Calculated properties

formula & symmetry & case & method & remark & result & experiment \\
\hline
BiSbTe$_{3}$ & - & sheet & HSEsol & - & calculated energy band gap 1.1 eV & - \\
Na$_{2}$AgAl$_{3}$O$_{6}$ & C2/c, monoclinic & - & GGA-PBEsol & - & formation energy from the elements -2.3 eV/atom & - \\
BaMnAu2 & P4/mmm & +0.5% biaxial strain in the (110) plane & GGA-PBEsol & - & unit cell dimension a 3.432 Å; c lattice constant 7.524 Å; crystal density 10.98 g/cc; average nearest-neighbour interatomic distance 2.939 Å; min. Au–1NN distance 2.793 Å; distance from gold to the furthest atom in its first coordination sphere 2.812 Å & - \\
CsLiCrO4 & F-43m & - & GGA-PBEsol & without LO-TO splitting & top zone-centre optical mode 934 cm^-1 & - \\
ordered Hf$_{0.5}$Zr$_{0.5}$O$_{2}$ & P-4m2, tetragonal & +1.5% shear strain between [001] and [110] & GGA-PBEsol & without LO-TO splitting & top zone-centre optical mode 656 cm^-1 & - \\
Ca$_{3}$P$_{2}$As$_{4}$Cl$_{4}$ & P3m1, trigonal & - & rev-vdW-DF2 & - & crystal density 3.357 g/cc; average nearest-neighbour interatomic distance 2.500 Å; unit cell dimension a 6.080 Å; c lattice constant 9.635 Å; mean radius of the first coordination shell around the calcium site 2.875 Å & - \\
antifluorite sodium oxide & - & - & GGA-PBEsol & - & mean atomic volume 14 Å3/atom & volume = 14.25 Å³/atom (diffraction) \\
PbGe & P-3m1, trigonal & - & GGA-PBEsol & - & formation energy from the elements 0.3 eV/atom & - \\
Ba6Y2Fe4O15 & C2 & - & PBE+U & - & formation energy from the elements -2.8 eV/atom & - \\
ordered Hf$_{0.75}$Zr$_{0.25}$O$_{2}$ & P-4m2, tetragonal & -1% biaxial strain in the (100) plane & PET-MAD-S 1.6 (machine-learned potential) & - & strain energy per atom 2.077 meV per atom; average of the two in-plane principal stresses (tension taken as positive) -3.155 GPa & - \\
MoV4N5 & R-3m & at 8 GPa & GGA-PBE & - & electronic DOS in a window of about ±0.2 eV centered on the Fermi energy 0.787 states/eV per atom & - \\
ordered Sc$_{0.75}$In$_{0.25}$N & C2/m, monoclinic & - & MACE-MPA-0 (machine-learned potential) & - & mean atomic volume 12 Å3/atom & - \\
NaAg4Sb2 & R-3m & +1.5% uniaxial strain along [1-100] & PET-OMat-S (machine-learned potential) & - & strain energy per atom 0.431 meV per atom; uniaxial normal stress (compression negative) 0.416 GPa & - \\
HgBa$_{2}$CuO$_{4}$ & P4/mmm, tetragonal & +1.5% uniaxial strain along [100] & GGA-PBEsol & - & c lattice constant 9.545 Å; crystal density 6.956 g/cc; average nearest-neighbour interatomic distance 2.138 Å; min. Ba–1NN distance 2.690 Å; distance from barium to the furthest atom in its first coordination sphere 2.895 Å & unstrained HgBa2CuO4 (P4/mmm): a = 3.872, c = 9.486 Å (polycrystal, X-ray powder diffraction) \\
AuPt & P4/mmm, tetragonal & - & GGA-PBEsol & - & crystal density 20.41 g/cc; average nearest-neighbour interatomic distance 2.799 Å; unit cell dimension a 2.799 Å; c lattice constant 4.071 Å; mean bond length between the Pt site and its 12 nearest neighbours 2.826 Å & - \\
InGaPAs & R3m & +1% biaxial strain in the (0001) plane & GGA-PBE & - & unit cell dimension a 4.183 Å; c lattice constant 20.18 Å; crystal density 4.733 g/cc; average nearest-neighbour interatomic distance 2.470 Å; min. Ga–1NN distance 2.384 Å; distance from gallium to the furthest atom in its first coordination sphere 2.541 Å & - \\
Hf3S5Te & - & sheet, +6% biaxial strain in its plane & PET-OMat-S+D3(BJ) (machine-learned potential) & - & strain energy per atom 68.58 meV per atom; mean normal membrane stress (tension positive) 4.180 N/m & - \\
Ti3PdSi4 & Pm & -2% biaxial strain in the (001) plane & r²SCAN & - & unit cell dimension a 4.841 Å; b-axis length 3.595 Å; crystal density 5.124 g/cc; average nearest-neighbour interatomic distance 2.433 Å & - \\
Ga$_{5}$ScN$_{6}$ & Cm, monoclinic & - & GGA-PBEsol & - & mean atomic volume 12 Å3/atom & - \\
zinc-blende gallium arsenide & - & - & rSCAN & - & mean atomic volume 23 Å3/atom & volume = 22.59 Å³/atom (diffraction) \\
ordered AlTe$_{0.5}$Se$_{0.375}$S$_{0.125}$ & P3m1, trigonal & -3.6% biaxial strain in the (0001) plane, other dimensions held & r²SCAN+D3(BJ) & - & orientationally averaged effective hole mass (harmonic average) 0.321 mₑ; strain energy per atom 27.38 meV per atom; average of the two in-plane principal stresses (tension taken as positive) -4.748 GPa & - \\
ZrFe$_{4}$Al$_{8}$ & I4/mmm, tetragonal & spins ferromagnetic & GGA-PBEsol & - & formation energy from the elements -0.5 eV/atom & - \\
Zr$_{2}$Nb$_{3}$C$_{2}$N$_{3}$ & I4mm, tetragonal & - & PET-MAD-S 1.6 (machine-learned potential) & without LO-TO splitting & top zone-centre optical mode 604 cm^-1 & - \\
Sc$_{2}$Se$_{2}$Te & - & sheet, +2.4% biaxial strain in its plane & MACE-MPA-0+D3(BJ) (machine-learned potential) & without LO-TO splitting & top zone-centre optical mode 269 cm^-1 & - \\